Computed values

crystal & space group & case & functional & remark & result & measured \\
\hline
trigonal Ag2 Li1 & P-3m1 & - & GGA-PBEsol & - & lowest Γ-point phonon frequency excluding acoustic modes (imaginary reported as negative) 58.08 cm-1 & - \\
rock-salt SnAs & Fm-3m & (001) surface, 8.6 Å film & WC & doubtful & density of states N(E) averaged over approximately E_F ± 0.2 eV 0.584 states/eV per atom & - \\
monoclinic Cd1 O5 Se2 & C2/c & - & GGA-PBEsol & - & mean atomic volume 15.0 A^3/atom & volume 14.89 Å³/atom (298 K, diffraction) \\
Pt3NiS4 & Pmmm & (110) surface, 12.0 Å film & GGA-PBE & - & conduction band minimum below the vacuum level 5.20 eV & - \\
monoclinic Mo1 S3 Se3 W2 & Cm & - & LDA & - & calculated energy band gap 0.81 eV & - \\
4H-silicon carbide & - & (10-10) slab, slab thickness 5.4 Å, H-passivated & GGA-PBE & - & conduction band minimum below the vacuum level 1.95 eV & - \\
trigonal Au3 Co1 Cu2 Sn6 & P-3m1 & - & PET-OMat-S (machine-learned potential) & - & lowest Γ-point phonon frequency excluding acoustic modes (imaginary reported as negative) 34.02 cm-1 & - \\
monoclinic In4 S1 Se1 Te2 & Cm & freestanding sheet, layer number N = 1 & r2SCAN+D3(BJ) & - & avg. NN distance r_NN 2.699 angstrom; out-of-plane distance between the outermost atoms 5.474 angstrom; unit-cell edge length a 4.130 angstrom; lattice parameter b 7.149 angstrom & - \\
orthorhombic As2 Ga3 P1 & Imm2 & (100) slab, 5.9 Å thick film & GGA-PBEsol & - & valence band maximum below the vacuum level 5.13 eV & - \\
rhombohedral Rb4 S1 Te1 & R-3m & neutral S vacancy (VS), 24-atom cell, chemical potentials of the pure elements & GGA-PBE & - & E_form 3.57 eV & - \\
rhombohedral Cu1 Sc1 & R-3m & - & GGA-PBEsol & - & calculated energy band gap 0.00 eV & Cu1 Sc1 (CsCl type, Pm-3m): band gap 0 eV (a metal, no gap) \\
TaNb & - & (100) film, about 10 Å thick ({100} on the underlying cubic axes), with Hf for the outermost Nb & r²SCAN & doubtful & density of states N(E) averaged over approximately E_F ± 0.2 eV 0.909 states/eV per atom & - \\
trigonal Hf3 S1 Se4 Te1 & P3m1 & Br atom occupying a Te lattice site (BrTe), sublattice concentration 1/4 & vdW-DF-cx & doubtful: it includes the strain energy of another functional's geometry & substitution energy E_sub -1.16 eV & - \\
Ga2Se3 & R-3c & - & WC & - & mean atomic volume 21.9 A^3/atom & Ga2Se3 (Cc): volume 24.56 Å³/atom (diffraction) \\
monoclinic Hf1 Pb4 S12 Zr3 & Pm & - & LDA & - & formation energy from the elements -1.27 eV/atom & - \\
NaAgO & F-43m & (110) surface, 8.1 Å film & r²SCAN & - & calculated energy band gap 0.29 eV & - \\
cubic palladium diantimonide & Pa-3 & Ge atom occupying a Sb lattice site (GeSb), doped with 6.25% germanium & GGA-PBE & - & density of states N(E) averaged over approximately E_F ± 0.4 eV 0.361 states/eV per atom & - \\
monoclinic S1 Se1 W1 & Pm & - & optB86b-vdW & - & calculated energy band gap 0.79 eV & S1 Se1 W1 (P3m1): optical gap 1.89 eV (film, 1 layer, 4 K, reflectance contrast and photoluminescence) \\
Bi2Sb2Se3Te3 & Cm & sheet, 1 layer & r2SCAN+D3(BJ) & doubtful & valence band maximum below the vacuum level 5.76 eV & - \\
TiZr & Pmmn & (100) surface, 9.2 Å film & GGA-PBEsol & - & E_vac − E_F 3.22 eV & - \\
MoIr3 & Pm-3m & neutral Ir vacancy, 32-atom cell & GGA-PBEsol & - & density of states N(E) averaged over approximately E_F ± 0.4 eV 0.769 states/eV per atom & - \\
L10 iron platinum & P4/mmm & (110) slab, 5.7 Å thick film & WC & doubtful & spin polarisation near the Fermi level -55.77 % & - \\
cubic Rh1 Sn1 & P2_13 & (001) slab, 5.1 Å thick film & GGA-PBEsol & - & E_vac − E_F 4.45 eV & - \\
monoclinic Al4 O8 Si1 & C2/m & - & rigid-ion Morse (force field) & - & mean atomic volume 9.2 A^3/atom & - \\
tetragonal hafnium oxide & P4_2/nmc & (100) slab, 5.4 Å thick film & r²SCAN & doubtful: it includes the strain energy of another functional's geometry & E_surf 2.09 J/m^2 & - \\
CaSb2 & Cmcm & - & SevenNet-l3i5 (machine-learned potential) & - & mean atomic volume 29.2 A^3/atom & - \\
rock-salt YbS & Fm-3m & (001) surface, 14.1 Å film & GGA-PBE & - & E_surf 0.54 J/m^2 & - \\
monoclinic Ge1 Ni2 Si1 & P2_1/m & (001) slab, 5.8 Å thick film & r²SCAN & - & E_vac − E_F 4.48 eV & - \\
rhombohedral Ge3 Sn1 & R3m & (11-20) slab, slab thickness 8.3 Å, H-passivated & GGA-PBEsol & - & valence band maximum below the vacuum level 4.45 eV & - \\
Cd4Se3S & P-43m & - & GGA-PBE & - & formation energy from the elements -0.62 eV/atom & - \\
Rh2Sn & Pnma & - & GGA-PBEsol & - & unit-cell edge length a 5.528 angstrom; lattice parameter b 4.212 angstrom; c lattice constant 8.036 angstrom; mass density 11.52 g/cm3; avg. NN distance r_NN 2.651 angstrom; minimum interatomic distance 2.640 angstrom & a = 5.52, b = 4.221, c = 8.209 Å (diffraction, on the paper's own axes) \\
tetragonal Cs2 F1 I1 & P4/mbm & - & GGA-PBE & - & bulk modulus K 10 GPa & - \\